| compound | symmetry | system | theory | remark | calculated band gap [eV] | measured |
|---|---|---|---|---|---|---|
| Gd₂TaNbO₈ | P2 | - | HSE03 | - | 4.81 | - |
| ordered Mg₀.₂₅Hg₀.₇₅Se | Pmm2 | - | HSE06 hybrid DFT | - | 0.63 | - |
| KNiO₆I | P312 | [0001] axis strained uniaxially by -1.2% | RS-DDH | - | 3.56 | - |
| FeIrPt₆ | I4/mmm | biaxial ε_∥ = +1%, (001) plane | r2SCAN meta-GGA | - | 0.00 | - |
| Sc₅Ga₄ | C2/m | constrained to the Sc₅Pb₄ lattice | HSE06 hybrid DFT | - | 0.00 | - |
| MgCu₂GeTe₄ | Pmm2 | - | HSE06 hybrid DFT | - | 0.00 | - |
| LiNiC₂O₆ | R-3 | - | HSEsol | doubtful: the run may have ended in a false, metastable or unconverged electronic or spin state | 0.00 | - |
| In₂CS | I-42d | [110] axis strained uniaxially by +4.5% | HSE06 hybrid DFT | - | 1.37 | - |
| beta-copper(II) pyroarsenate | - | - | HSEsol | - | 3.03 | - |
| AgCd₂AlTe₄ | I-42m | - | HSE06 hybrid DFT | - | 1.76 | - |
| ordered PbS₀.₅Te₀.₅ | R3m | +1% (0001) biaxial strain, out-of-plane dimension fixed | GGA-PBEsol | - | 0.49 | - |
| Tl₂FeFCl₃ | Immm | - | DFT-LDA | not the ground state | 0.00 | - |
| CaZr2Mo | P4/mmm | - | PBEsol+DMFT | - | 0.00 | - |
| LaZn₄ | Cmcm | strained +1.8% in shear between [001] and [100] | r2SCAN meta-GGA | - | 0.00 | - |
| RhSn₂ | Cmce | [100] axis strained uniaxially by -2% | PBEsol+DMFT | - | 0.00 | unstrained RhSn2 (C16, I4/mcm): band gap = 0 eV (a metal, no gap) |
| RbMg₂Zn₂As₃ | P-4m2 | - | PBE0 | - | 2.16 | - |
| Ti5Ta | P-62m | -1.2% uniaxial strain along [0001] | HSE06 hybrid DFT | - | 0.00 | - |
| TaWSn2S8 | P3m1 | on the lattice of TaWV2S8 | r2SCAN+D3(BJ) | - | 0.00 | - |
| ordered Mo₁.₅W₁.₅Si | R32 | - | vdW-DF3-opt2 | - | 0.00 | - |
| WRuCu | I4mm | - | SG4 | - | 0.00 | - |
| Ni₃Au₄ | I4/mmm | uniaxial [100] strain of +2.4%, laterally clamped | GGA-PBEsol | - | 0.00 | - |
| β-silver aluminum oxide | - | - | rev-vdW-DF2 | - | 0.84 | band gap = 2.83 eV |
| Sr3In3Ge2TaO14 | P321 | - | DD-RSH-CAM | - | 6.35 | - |
| cesium tetrafluoromanganate(II) | I4/mmm | - | HSE06 hybrid DFT | not the ground state | 4.49 | - |
| C₆H₆N₂O₄S | Cc | pressure: 4.5 GPa | GLLB-SC | - | 3.53 | - |
| AuNi8CuSn2 | P3m1 | - | HSE06 hybrid DFT | - | 0.00 | - |
| Nb₄AlGeC₂ | P-6m2 | - | PBEsol+DMFT | - | 0.00 | - |
| MgFeIr2 | Fm-3m | - | SOGGA | - | 0.00 | - |
| SiO2 | P6322 | -1.6% uniaxial strain along [0001] | r2SCAN+D4 | - | 6.15 | unstrained SiO2 (quartz, P3121): band gap = 9.0 eV (approximate) |
| fcc zirconium | - | - | GW (G0W0@PBE) | - | 0.00 | Zr (phase not stated): band gap = 0 eV (a metal, no gap) |
| ZrMnIrGe | F-43m | - | HSE06 hybrid DFT | - | 1.51 | - |
| osmium(VI) oxide | P6/mmm | - | GGA-PBEsol | - | 0.00 | - |